Q: What does DFT (PBE) give for a two-dimensional crystal of SnHfSe<sub>4</sub> (uniaxial ε = -1% along the shortest lattice translation)?
A: The WF is 5.81 eV.

Q: What does DFT (PBE) give for monoclinic Zn<sub>2</sub>GeSiN<sub>4</sub> (space group Pc) (uniaxial strain ∥ [001]: -1.5%, transverse dimensions constant)?
A: The m<sub>h</sub>* (harmonic average over directions) is 1.095 m_0, the total energy per atom referenced to zero strain is 2.557 meV per atom and the stress along the uniaxial loading direction (positive for tension) is -4.734 GPa.

Q: What does MACE-MPA-0 (machine-learned potential) give for Hf2SnGeO8 (space group Cmmm) (+0.5% biaxial strain in the (001) plane)?
A: The total energy per atom referenced to zero strain is 0.566 meV per atom and the average in-plane normal stress (+ tensile, − compressive) is 1.514 GPa.

Task: estimate the DFT (PBEsol) result for Cd2HfTiO6 (space group R3) ((0001) biaxial strain, ε = +1%).
Answer: strain component in the direction normal to (0001) -1.139 %

Task: estimate the mBJ result for hexagonal Ag<sub>2</sub>CO<sub>3</sub> (space group P6<sub>3</sub>/mmc) (using the Na<sub>2</sub>CO<sub>3</sub> cell parameters).
Answer: effective mass of electrons 0.56 m_0

Task: estimate the WC result for monoclinic Al<sub>3</sub>GaPAs<sub>3</sub> (space group Cm) (+0.8% uniaxial deformation along [010]).
Answer: m<sub>h</sub>* (harmonic average over directions) 0.221 m_0, total energy per atom referenced to zero strain 0.485 meV per atom and stress along the uniaxial loading direction (positive for tension) 0.875 GPa

Task: estimate the DFT (PBE) result for Ti3VS5Se3 (space group P3m1).
Answer: magnetization M 0.07 Bohr magnetons per atom

Q: What does PET-OMat-S+D3(BJ) (machine-learned potential) give for In2AlGaN3As (space group Amm2)?
A: The ΔH<sub>f</sub> is -0.16 eV per atom.

Q: What does hybrid DFT (HSE06) give for zinc-blende SiGe (space group F-43m) (+2% uniaxial strain along [111])?
A: The calculated smallest valence-to-conduction band gap at the same k-point is 2.252 eV.

Q: What does PET-OMAD-S+D3(BJ) (machine-learned potential) give for monoclinic Al<sub>2</sub>GaInN<sub>4</sub> (space group Pm) (+1.5% uniaxial deformation along [100])?
A: The total energy per atom referenced to zero strain is 2.382 meV per atom and the stress along the uniaxial loading direction (positive for tension) is 4.387 GPa.

Q: What does PBEsol0 give for orthorhombic ReY<sub>3</sub>O<sub>8</sub> (space group Cmcm)?
A: The calculated energy band gap is 3.46 eV.

Task: estimate the GW (G0W0 from PBE) result for trigonal AlInPAs (space group P3m1) (biaxially strained by +1% in the (0001) plane).
Answer: calculated smallest valence-to-conduction band gap at the same k-point 1.876 eV

Q: What does MACE-MPA-0 (machine-learned potential) give for rhombohedral Sn<sub>2</sub>CdMgO<sub>6</sub> (space group R3)?
A: The elastic stiffness c44 is 42.40 GPa, the ν<sub>VRH</sub> is 0.316, the polycrystalline longitudinal sound velocity is 5.794 km/s, the v<sub>t</sub> (polycrystal) is 3.008 km/s and the θ<sub>D</sub> from the mean sound velocity is 431.8 K.

Q: What does DFT (PBE) give for diamond cubic Si (space group Fd-3m)?
A: The volume per atom is 20.4 Å³/atom.
In the lab, it shows a volume of 20.02 Å³/atom (diffraction).

Task: estimate the revPBE result for monoclinic SnSi<sub>5</sub> (space group C2/m).
Answer: calculated energy band gap 0.16 eV

Q: What does DFT (PBEsol) give for hexagonal Sn<sub>4</sub>AlInP<sub>2</sub> (space group P-6m2)?
A: The volume per atom is 23.3 Å³/atom.